Calculated properties

PBE gives a sheet of PbCl2 a calculated E_g (direct) of 3.672 eV. GLLB-SC predicts that Li2TaNbO6 (space group R3) has a calculated E_g (direct) of 6.040 eV. LDA gives 4H-ZnS (space group P63mc) a calculated E_g (direct) of 1.997 eV. When it is measured, the band gap is 3.85 eV (4H). PBE+D3 predicts that In3AlP4 (space group Cm) (uniaxial strain ε = -1.6% along [001]) has a calculated E_g (direct) of 1.093 eV. When In3AlP4 (alloy, P63mc) is measured, the band gap is 2.05 eV (nanostructure, 300 K, cathodoluminescence). LDA gives InScZnO4 (space group R3m) (at 12 GPa) a calculated E_g (direct) of 2.168 eV. PBE gives AlBP2 (space group Pm) a calculated E_g (direct) of 0.660 eV. AM05 predicts that cubic perovskite strontium titanium oxide (uniaxial strain ε = -0.5% along [001]) has a calculated E_g (direct) of 2.180 eV. Experimentally, unstrained SrTiO3 (cubic perovskite, Pm-3m) has a smallest direct gap of 3.75 eV. PBE gives Si2N2O (space group Cmc21) (at 15 GPa) a calculated E_g (direct) of 5.987 eV. HSE06 gives KSnSb (space group P63mc) a calculated E_g (direct) of 0.757 eV. GW (G0W0 from PBE) predicts that SnSiGe2O8 (space group P-1) (+1% biaxial strain in the (001) plane, other dimensions held) has a calculated E_g (direct) of 3.640 eV. HSEsol gives GaAl5P3As3 (space group P3m1) a calculated E_g (direct) of 2.204 eV. PBEsol predicts that CsTaS3 (space group P63mc) (lattice fixed to that of CsTaSe3) has a calculated E_g (direct) of 0.481 eV. HSE06@PBE predicts that ε-Bi2O3 (space group Pccn) (+1% biaxial strain in the (100) plane, other dimensions held) has a calculated E_g (direct) of 3.382 eV. As measured, unstrained Bi2O3 (β, tetragonal, P-421c) has a band gap of 2.58 eV. GW (G0W0 from PBE) predicts that HfTiZr2O8 (space group P-42m) (uniaxial strain ε = +1.5% along [001]) has a calculated E_g (direct) of 5.210 eV. LDA predicts that a sheet of InTe has a calculated E_g (direct) of 1.802 eV. AM05 gives Sc3InAl2N6 (space group P4mm) (+1.6% biaxial strain in the (001) plane) a calculated E_g (direct) of 0.367 eV. rev-vdW-DF2 predicts that WMoS2Te2 (space group Cm) ((100) biaxial strain, ε = +1.5%) has a calculated E_g (direct) of 0.982 eV. PBE gives KLaZr2O6 (space group I-42m) ((100) biaxial strain, ε_∥ = +4.5%, ε_⊥ = 0) a calculated E_g (direct) of 3.337 eV. B3LYP predicts that MgCd3Zn4O8 (space group Pm) (uniaxial strain ε = +2.25% along [001]) has a calculated E_g (direct) of 2.154 eV. optB88-vdW predicts that AlB2N3 (space group Amm2) has a calculated E_g (direct) of 2.531 eV. LDA gives CuAu-ordered GaAlAs2 (space group P-4m2) a calculated E_g (direct) of 1.149 eV. GW (G0W0 from PBE) predicts that rock-salt MgS (space group Fm-3m) (-1.5% uniaxial strain along [001]) has a calculated E_g (direct) of 5.301 eV. PBEsol predicts that BST 50/50 (BaSrTi2O6) (space group R3m) ((0001) biaxial strain, ε = +1%) has a calculated E_g (direct) of 2.110 eV. In experiments on BaSrTi2O6 (alloy, Pm-3m), the smallest direct gap is 3.96 eV (film, optical transmittance). HSE06@PBE gives carborundum (SiC) (space group P-6m2) ((0001) biaxial strain, ε = +3.6%) a calculated E_g (direct) of 2.288 eV. In the lab, unstrained SiC (3C, F-43m) shows a smallest direct gap of 5.8 eV (X5v-X1c critical point transition, assigned with band calculation, reflectivity).